Computed values

We ran r²SCAN+D3(BJ) on GaAlSeS in P3m1 and found that its atomic volume is 23 Å^3/atom.

When Sr6As3ICl2 in C2/m is calculated with PBEsol, the atomic volume is 32 Å^3/atom.

We ran LDA on monoclinic MgZn3S2Se2 in Pm, no. 6 and found that its atomic volume is 21 Å^3/atom.

When orthorhombic BePb4S5 in Immm, no. 71 is calculated with r2SCAN, the atomic volume is 24 Å^3/atom.

We ran HSE06 on orthorhombic NbAl in Cmcm, no. 63 and found that its atomic volume is 17 Å^3/atom.

We ran PBEsol on tetragonal Sc3CoIn2 in P4/mmm, no. 123 and found that its atomic volume is 19 Å^3/atom.

We ran optB88-vdW on hexagonal TaNi3 in P63/mmc, no. 194 and found that its atomic volume is 12 Å^3/atom. In the lab, TaNi3 (Pmmn) shows a volume of 12.34 Å³/atom (diffraction).

When hexagonal Ti4AuInN2 in P-6m2, no. 187 is calculated with PET-OMat-S (machine-learned potential), the atomic volume is 14 Å^3/atom.

When cubic HfNH in F-43m, no. 216 is calculated with rev-vdW-DF2, the atomic volume is 10 Å^3/atom.

We ran LDA on KHCl2 in I4/mcm and found that its atomic volume is 21 Å^3/atom.

When MnZn3Te4 in P-42m (-1.6% biaxial strain in the (110) plane) is calculated with PBEsol, the atomic volume is 28 Å^3/atom.

When SnCl3Br in Pmn21 (at 3 GPa) is calculated with r²SCAN+D3(BJ), the atomic volume is 27 Å^3/atom.

We ran LAK on Hf2CSb in R-3m and found that its atomic volume is 18 Å^3/atom.

When trigonal Pt7Ni2 in P-31m, no. 162 (+2.4% (11-20) biaxial strain) is calculated with HSE06 (remark: doubtful), the atomic volume is 15 Å^3/atom.

We ran HSE06 on tetragonal Ta3TiV2C6 in P4mm, no. 99 and found that its atomic volume is 10 Å^3/atom.

When cubic Co4FeNi3 in Im-3m, no. 229 is calculated with LDA, the atomic volume is 10 Å^3/atom.

We ran r2SCAN on cubic BaZrO3 in Pm-3m, no. 221 and found that its atomic volume is 15 Å^3/atom. When it is measured, the volume is 14.73 Å³/atom (diffraction).

When tetragonal TlInTe2 is calculated with HSE06, the atomic volume is 34 Å^3/atom. In experiments on it, the volume is 32.38 Å³/atom (diffraction).

When hexagonal Hf2ScN in P63/mmc, no. 194 (uniaxial strain ∥ [11-20]: -2.4%) is calculated with HSE06, the atomic volume is 17 Å^3/atom.

When Na2LaBiS4 in P2/m (+1% uniaxial strain along [100]) is calculated with r2SCAN, the atomic volume is 25 Å^3/atom.

When tetragonal Mg2CdZnTe4 in I-42m, no. 121 is calculated with r2SCAN, the atomic volume is 33 Å^3/atom.

When anti-B-sesquioxide-type Mg3N2 is calculated with HSEsol, the atomic volume is 11 Å^3/atom.

When tetragonal NbO in P4/nmm, no. 129 is calculated with PBEsol, the atomic volume is 11 Å^3/atom. Measurements on NbO (Pm-3m) find a volume of 12.44 Å³/atom (diffraction).

When hexagonal MgCN2 in P63/mmc, no. 194 (P = 1.5 GPa) is calculated with r2SCAN, the atomic volume is 11 Å^3/atom.

When tetragonal InAlGa2As4 in I-4, no. 82 is calculated with PET-OMat-S (machine-learned potential), the atomic volume is 25 Å^3/atom.

When hexagonal ZrCdCu in P-6m2, no. 187 is calculated with r2SCAN, the atomic volume is 18 Å^3/atom.

We ran PBEsol on rhombohedral Ga2NP in R3m, no. 160 and found that its atomic volume is 16 Å^3/atom.

When monoclinic Cd3BiI3 in Pm, no. 6 is calculated with r2SCAN, the atomic volume is 43 Å^3/atom.

We ran PBEsol on trigonal SrLaPt2P2 in P-3m1, no. 164 and found that its atomic volume is 21 Å^3/atom.

We ran r²SCAN+SOC on orthorhombic Ti3W5 in Pmm2, no. 25 and found that its atomic volume is 16 Å^3/atom.

We ran r2SCAN on rhombohedral VFe4AlSn2 in R-3m, no. 166 and found that its atomic volume is 13 Å^3/atom.

When orthorhombic Hf2CN in Pmma, no. 51 is calculated with PBEsol, the atomic volume is 12 Å^3/atom.